Simulation summary

Compound, Symmetry, Case, Method, Remark, Calculated band-gap energy [eV], experiment
CaCuZn2Sn, Fmm2, -, HISS+SOC, -, 0.00, -
Na2MgZnAs2, P-4m2, -, HSE06, -, 1.35, -
AgPbBr3, Pm, -, HSE06, -, 3.36, -
BeCd3Se2Te2, Pmm2, on the lattice of BeHg3Se2Te2, r²SCAN, -, 1.09, -
La2PtPdP2, P-6m2, +2% biaxial strain in the (0001) plane, HSE06, -, 0.00, -
CTe, P213, -, HISS, -, 0.00, -
Sc8Si5C, I-4, -, optB88-vdW, -, 0.00, -
SrAl2O4, Fd-3m, -, HSE06, -, 4.96, SrAl2O4 (P21): optical gap = 6.5 eV (onset of fundamental absorption in VUV spectra)
Cu3AsSe4, I-42m, +0.8% uniaxial strain along [001], HSE06, doubtful, 0.39, unstrained Cu3AsSe4 (I-42m): band gap = 0.88 eV (298 K)
Y3InN, Pm-3m, -, HSE06, -, 0.00, -
Cd2Ta2O7, Fd-3m, -, HISS+SOC, -, 4.47, band gap = 3.35 eV
C3S2, Cmce, at 0.5 GPa, r2SCANh, -, 2.64, -
NiCuTe, F-43m, -1% biaxial strain in the (001) plane, LDA, -, 0.00, -
CdTlCl, P4/nmm, -, PBEsol, -, 0.00, -
YFeB, P4/nmm, -, r²SCAN, -, 0.00, -
Sc2GaN3, Immm, -1.2% biaxial strain in the (001) plane, B3LYP, -, 2.30, -